MnGaAl₂ [#139], (100) surface plane, 3.7 Å thick film | GGA-PBEsol | surface energy γ 1.49 J m⁻²
Nb₁₃W₃ [#38], neutral niobium-site vacancy (V_{Nb}) (site 6 of 7), supercell of 32 atoms, under niobium-rich conditions | r²SCAN | energy of formation 3.03 eV
Be₁₇Zr₂ [#166], neutral beryllium-site vacancy (V_{Be}) (12-fold site), supercell size: 38 atoms | HSEsol+SOC | average DOS within approximately ±0.4 eV of the Fermi level 0.157 states/eV per atom
Nb₂Mn₃Ir [#194] | r²SCAN | cell length a 4.785 Å | lattice parameter c 8.224 Å
Mn₂CoAl [#216], vanadium on the manganese site (next to 4 Co and 4 Mn), 1 of 16 replaced | r2SCAN+rVV10 (remark: doubtful) | substitution energy E_sub -0.23 eV
Zn₂SnGeAs₄ [#82] | BEEF-vdW (remark: doubtful: the gap is so narrow that the bands may be crossed or inverted) | computed Eg (direct) 0.043 eV
TiSi2C3 [P3m1] | GGA-PBEsol | hole eff. mass (directional harmonic avg.) 0.744 m_e | Hill shear modulus 80.42 GPa | Young's modulus (Voigt–Reuss–Hill average) 212.7 GPa | elastic stiffness c11 390.3 GPa | elastic stiffness c12 114.0 GPa
Zr₂Ni₂Au [#127], (100) surface plane, 10.4 Å thick film | HSE12s | E_vac − EF 3.54 eV
NbPd₆Cu [#123], neutral copper-on-palladium antisite defect (Cu_{Pd}) (next to 4 Cu and 8 Pd), 32-atom simulation cell, with respect to the elemental phases | OFR2 (remark: doubtful: it includes the strain energy of another functional's geometry) | energy of formation 0.12 eV
In2Ta2CO7 [P1], middle pair | r²SCAN | cell spin magnetic moment 2 Bohr magnetons | largest atomic spin magnetic moment 1.036 Bohr magnetons
Sr₈MgIn₂ [#71] | GGA-PBEsol | enthalpy of formation -0.16 eV per atom
Mg₂SiGeP₂As₂ [#5] | MGGAC | hole eff. mass (directional harmonic avg.) 0.374 m_e
CaYPt₂ [#123], (110) surface plane, 4.9 Å thick film | HISS+SOC | E_vac − EF 2.94 eV
V₆RhCo [#200], iridium on the cobalt site (Ir_{Co}), 1 of 4 replaced | GGA-PBEsol | average DOS within approximately ±0.4 eV of the Fermi level 0.982 states/eV per atom
ordered Mg₀.₂₅Zn₀.₇₅O [#9], neutral native zinc interstitial (Znᵢ), supercell size: 32 atoms | HSE | computed maximum gap around the Fermi energy 1.689 eV | computed gap between the highest occupied and lowest unoccupied levels 1.689 eV; vs observed: Mg0.25Zn0.75O (alloy, P63mc): band gap = 3.83 eV (film, optical absorption)
Pd₂NiTe₆ [#12], (010) surface plane, 8.0 Å thick film | r²SCAN | mean nearest-neighbour distance 2.561 Å | film thickness measured between the outermost atomic centers 6.493 Å | shortest nearest-neighbor distance 2.431 Å